DFT results

PBE gives ordered In$_{0.25}$Ga$_{0.25}$Al$_{0.5}$P$_{0.75}$As$_{0.25}$ (Amm2) (Amm2 ordered phase, 50% dissimilar pairs) a volume of 22.8 Å³/atom.
optB88-vdW predicts that GaF3 (R-3c) has a volume of 11.5 Å³/atom. When GaF3 (R-3c) is measured, the volume is 11.77 Å³/atom (293 K, diffraction).
LDA gives the cadmium chloride CdCl$_2$ (P$\bar{4}$m2) (remark: doubtful: it relaxed to a cell whose proportions differ from the given one's by over 8%) a volume of 24.4 Å³/atom. In experiments on CdCl2 (R-3m), the volume is 24.94 Å³/atom (diffraction).
PBE+D3(BJ) gives ordered NbSe$_{1.5}$Te$_{0.5}$ (P$\bar{6}$m2) (P3m1 ordered phase, 15% dissimilar pairs) a volume of 21.4 Å³/atom.
PBE predicts that In$_3$P$_2$As (P3m1) has a volume of 27.5 Å³/atom.
PET-MAD-S 1.6 (machine-learned potential) gives BaB$_2$ZrO$_6$ (R$\bar{3}$) ((0001) biaxial strain, ε = -2%) a volume of 13.1 Å³/atom. In the lab, unstrained BaB2ZrO6 (R3c) shows a volume of 13.07 Å³/atom (diffraction).
PW91 gives intermetallic VPb$_3$ (Pm$\bar{3}$n) a volume of 27.3 Å³/atom.
PET-OMat-S (machine-learned potential) gives ordered PtGe$_{0.5}$Si$_{0.5}$ (Pmc2$_1$) (ε_[010] = -3%, uniaxial) a volume of 15.9 Å³/atom.
PW91 gives TaTiCo6 (P-6m2) a volume of 11.8 Å³/atom.
r2SCAN gives intermetallic HfCd$_3$ (I4/mmm) a volume of 20.8 Å³/atom.
WC gives RuNiCuAl (P4mm) (-2% uniaxial strain along [001]) a volume of 12.1 Å³/atom.
vdW-DF-cx predicts that KMgLaMoO$_6$ (F$\bar{4}$3m) has a volume of 12.3 Å³/atom.